Simulation summary

PbCa2F8 in C2/m, No. 12 was studied in DFT (r2SCAN), where its ΔE_f equals -3.26 eV atom⁻¹.

Within r2SCAN+rVV10, AcSBr in R-3m, No. 166 is found to have a ΔE_f of -2.47 eV atom⁻¹.

Within DFT (r2SCAN), orthorhombic RuScSi is found to have a ΔE_f of -0.93 eV atom⁻¹.

HgPb2O2Cl2 in C2/m, No. 12 was studied in r2SCAN+rVV10, where its ΔE_f equals -1.21 eV atom⁻¹.

GaIr2B in Amm2, No. 38 was studied in DFT (r2SCAN), where its ΔE_f equals -0.27 eV atom⁻¹.

AgK2SbCl6 in P21/c, No. 14 was studied in r2SCAN+rVV10, where its ΔE_f equals -1.51 eV atom⁻¹.

Within DFT (r2SCAN), L12 Ir3Zr in Pm-3m, No. 221 is found to have a ΔE_f of -0.80 eV atom⁻¹.

InYF6 in P-6, No. 174 was studied in r2SCAN+rVV10, where its ΔE_f equals -3.65 eV atom⁻¹.

Within DFT (r2SCAN), BaPoO3 in P21/m, No. 11 is found to have a ΔE_f of -1.93 eV atom⁻¹.

Within DFT (r2SCAN), potassium tetrafluoroaurate(III) in I4/mcm, No. 140 is found to have a ΔE_f of -1.97 eV atom⁻¹.

Within DFT (r2SCAN), MgLuLa2 in Fm-3m, No. 225 is found to have a ΔE_f of 0.00 eV atom⁻¹.

AlOs in P4/nmm, No. 129 was studied in DFT (PBE), where its ΔE_f equals -0.16 eV atom⁻¹. Experimentally, AlOs (Pm-3m) has a formation enthalpy of -0.399 eV/atom (powder, direct synthesis calorimetry).

Ga2Ir3La in P6/mmm, No. 191 was studied in DFT (r2SCAN), where its ΔE_f equals -0.75 eV atom⁻¹.

RhCu6Au in Cmcm was studied in DFT (r2SCAN), where its ΔE_f equals -0.01 eV atom⁻¹.

Ni2PrP2 in I4/mmm, No. 139 was studied in DFT (r2SCAN), where its ΔE_f equals -1.04 eV atom⁻¹.

Hg3Te2Cl2 in I213, No. 199 was studied in DFT (r2SCAN), where its ΔE_f equals -0.54 eV atom⁻¹.

GaMg3P3 in P21/c, No. 14 was studied in DFT (r2SCAN), where its ΔE_f equals -0.68 eV atom⁻¹.

Within r2SCAN+rVV10, AgAl5S8 in P4332 is found to have a ΔE_f of -1.10 eV atom⁻¹.

A15 GaNb3 was studied in DFT (r2SCAN), where its ΔE_f equals -0.24 eV atom⁻¹.

Sn2Rh in Cmce, No. 64 was studied in DFT (r2SCAN), where its ΔE_f equals -0.40 eV atom⁻¹.

Within r2SCAN+U, WCoBi3O9 in P21, No. 4 is found to have a ΔE_f of -1.60 eV atom⁻¹.

PdBa6Cs2 in P-3m1, No. 164 was studied in r2SCAN+rVV10, where its ΔE_f equals -0.11 eV atom⁻¹.

B3 beryllium selenide was studied in DFT (r2SCAN), where its ΔE_f equals -0.94 eV atom⁻¹.

Within DFT (r2SCAN), cubic perovskite rubidium magnesium trifluoride in Pm-3m, No. 221 is found to have a ΔE_f of -3.54 eV atom⁻¹.

AuRh6Ge3As in P-6m2, No. 187 was studied in DFT (r2SCAN), where its ΔE_f equals -0.42 eV atom⁻¹.

B2 RhY in Pm-3m, No. 221 was studied in DFT (PBE), where its ΔE_f equals -0.83 eV atom⁻¹. Measurements on it find a formation enthalpy of -152 kJ/mol.

PrZn3P3 in P63/mmc was studied in DFT (r2SCAN), where its ΔE_f equals -0.72 eV atom⁻¹.

Within DFT (r2SCAN), AlZnNa3O4 in I222, No. 23 is found to have a ΔE_f of -2.02 eV atom⁻¹.

Pb3Tl2Cl12 in P-3, No. 147 was studied in r2SCAN+rVV10, where its ΔE_f equals -1.16 eV atom⁻¹.

Within r2SCAN+rVV10, LaGdBr6 in R3 is found to have a ΔE_f of -2.13 eV atom⁻¹.

NiBaTeO6 in P312, No. 149 (non-spin-polarized) was studied in r2SCAN+rVV10, where its ΔE_f equals -1.69 eV atom⁻¹.

Within DFT (r2SCAN), Nb5B8O2 in P-3m1, No. 164 is found to have a ΔE_f of -1.10 eV atom⁻¹.